Calculated properties

Crystal & Symmetry & Case & Theory & Remark & Result & experiment \\
\hline
LaNi$_2$Si(11$\bar{2}$0) & R$\bar{3}$m & thickness t = 4.0 Å & DFT (PBE) & - & WF 3.6 eV & - \\
FeB-type titanium monosilicide(100) & Pnma & thickness t = 6.5 Å & DFT (PBE) & - & surface energy σ 2.3 J/m² & - \\
platinum diselenide (PtSe$_2$) & - & sheet & HSE06 hybrid DFT & doubtful: the k-points may have missed a band edge, or a crossing of bands & electron affinity (EA) 4.2 eV & - \\
Rh$_2$Cu(101) & I4/mcm & thickness t = 7.3 Å & DFT (PBE) & - & surface energy σ 1.3 J/m² & - \\
rutile germanium oxide(100) & P4$_2$/mnm & thickness t = 4.5 Å & DFT (PBE) & - & average distance from each atom to its closest neighbor 1.845 Å; geometric slab thickness excluding atomic radii 4.179 Å; shortest interatomic distance d$_{min}$ 1.842 Å & - \\
In2GaAs3 & I-4m2 & (100) surface, 6.3 Å film & DFT (PBEsol) & - & ionization energy 4.9 eV & - \\
Li$_2$ScInO$_4$(100) & I$\bar{4}$m2 & thickness t = 6.4 Å & r2SCAN meta-GGA & - & calculated bandgap 3.1 eV & - \\
rutile hafnium dioxide(001) & - & thickness t = 9.6 Å & DFT (PBEsol) & - & calculated direct gap E$_g$,dir 4.014 eV & bulk HfO2 (monoclinic, P21/c): smallest direct gap = 5.61 eV (powder, 300 K, diffuse reflectance) \\